DFT results

Formula & Symmetry & Theory & Calculated band gap [eV] & measured \\
\hline
BiCu$_{3}$O$_{6}$ & Cmmm & DFT-r2SCAN & 0.00 & - \\
SrGa2Te4 & Cccm & DD-RSH-CAM with spin-orbit coupling & 1.11 & SrGa2Te4 (I4/mcm): band gap = 0.93 eV (powder, 295 K, diffuse reflectance) \\